Calculated properties

Formula; Symmetry; Functional; Result; experiment
KBa2GaSe4; I-42m; HSE06; calculated bandgap energy 2.92 eV; -
Cu(NO3)2; P21/c; r2SCAN; volume per atom 14.6 Å3/atom; Cu(NO3)2 (Pmn21): volume = 12.92 Å³/atom (diffraction)
NaH2P3O6F6; C2/c; r2SCAN+rVV10; formation energy -2.39 eV per atom; -
SbF3; R-3; r2SCAN+D4; magnetic moment per atom 0.00 μB per atom; -